According to HSE06, AgAlS2 (space group Pna21) (+3% uniaxial strain along [001]) has a volume of 21.7 Å³ per atom. In experiments on unstrained AgAlS2 (P3m1), the volume is 18.14 Å³/atom (diffraction). According to LDA, ScAlO3 (space group P63/mmc) has a hole mass (harmonic mean over directions) of 0.830 m_e. At the MACE-MPA-0 (machine-learned potential) level, Nb8Fe (space group I4/mmm) shows a volume of 17.4 Å³ per atom. At the GGA-PBEsol level, La2MnFeO6 (space group R-3) shows a density of states within about 0.2 eV of the Fermi level of 0.302 states/eV per atom, a spin polarisation near the Fermi level of -99.79 % and a largest spin moment on one atom of 3.417 μB. According to MACE-MPA-0 (machine-learned potential), Pd2AuBi4 (space group R-3m) has a volume of 25.8 Å³ per atom. According to r²SCAN, SrLaCu2Ge12 (space group I4/mmm) (+1% biaxial strain in the (100) plane) has a volume of 20.7 Å³ per atom. According to PET-MAD-S 1.6 (machine-learned potential), SrRh2SiGe (space group P4/nmm) has a bulk modulus of 112 GPa. According to HSE06, LaFeSi (space group P4/nmm) (ε_biax = +3% in the (100) plane, all other strains zero) has a density of states within about 0.2 eV of the Fermi level of 0.753 states/eV per atom, an energy relative to the unstrained cell of 14.31 meV/atom and a mean in-plane stress, positive in tension of 3.529 GPa. At the HSE06+D3 level, Cl (space group Cmce) (+2.25% [100] uniaxial strain, lateral dimensions fixed) shows a calculated smallest direct gap of 4.404 eV, an energy relative to the unstrained cell of 0.192 meV/atom and a uniaxial stress, positive in tension of 0.157 GPa. At the SevenNet-l3i5+D3(BJ) (machine-learned potential) level, CSe2 (space group P42/mnm) (at a pressure of 4.5 GPa) shows a volume of 20.6 Å³ per atom. According to GFN1-xTB (tight binding), In3Al2P4As (space group R3m) (remark: without LO-TO splitting) has a top optical phonon of 389 cm⁻¹. According to MACE-MPA-0 (machine-learned potential), Cu2CdGeSeS3 (space group P1) (ordered, space group P1, 67% unlike pairs) has an energy relative to the Cm order with 67% unlike pairs of 15.24 meV/atom. According to PET-OMat-S (machine-learned potential), Ti4MoC2N3 (space group R3m) has a shear modulus (Hill average) of 151.6 GPa, a Young's modulus (Hill average) of 381.9 GPa, an elastic constant C11 of 451.7 GPa, an elastic constant C12 of 152.8 GPa, an elastic constant C13 of 185.4 GPa and an elastic constant C33 of 436.2 GPa. At the GGA-PBEsol level, Hf3Zr3GeSi2 (space group P-62m) (biaxially strained by +1% in the (11-20) plane) shows a volume of 19.3 Å³ per atom. At the vdW-DF2 level, Rb2CsNbO4 (space group Ama2) shows a mean electron mass of 0.55 electron masses. According to HSE12s, Ru (space group Fm-3m) has a calculated band gap of 0.00 eV. Measurements on Ru (P63/mmc) find a band gap of 0 eV (a metal, no gap). At the HSE06 level, Cs2MgSnTe4 (space group I-42m) shows a mean electron mass of 0.51 electron masses. At the HSE06 level, Y2AuAg3 (space group P4mm) shows a calculated band gap of 0.00 eV. At the r²SCAN level, ZrCoZn5 (space group P4/mmm) (biaxially strained by -2.4% in the (001) plane) shows a volume of 15.4 Å³ per atom. According to r²SCAN, MnCoPd2Ni8 (space group P-1) has a density of states within about 0.4 eV of the Fermi level of 0.871 states/eV per atom, a spin polarisation near the Fermi level of -65.45 % and a largest spin moment on one atom of 3.780 μB. At the HSE06 level, Ni7Cu2 (space group P-31m) (at a pressure of 8 GPa) shows a calculated band gap of 0.00 eV. According to PBEsol+DMFT, Sc6Ru4FeCo (space group P4/mmm) (uniaxial strain ∥ [100]: +1%) has a largest lasting moment of a d shell in the paramagnet of 1.187 μB, a largest instantaneous moment of a d shell of 1.978 μB and a mass enhancement of the quasiparticles of 1.740. According to r²SCAN, Sc4IrAg2Zn (space group R-3m) (at 12 GPa) has a lattice constant a of 4.578 Å, a lattice constant c of 22.45 Å, a density of 7.988 g/cm³, a mean distance to the nearest neighbour of 2.759 Å, a shortest distance from Sc to its first shell of neighbours of 2.722 Å and a longest distance from Sc to its first shell of neighbours of 3.229 Å. At the OFR2 level, Rh (biaxially strained by -2% in the (110) plane) shows a calculated band gap of 0.00 eV. In experiments on unstrained Rh (Fm-3m), the band gap is 0 eV (a metal, no gap).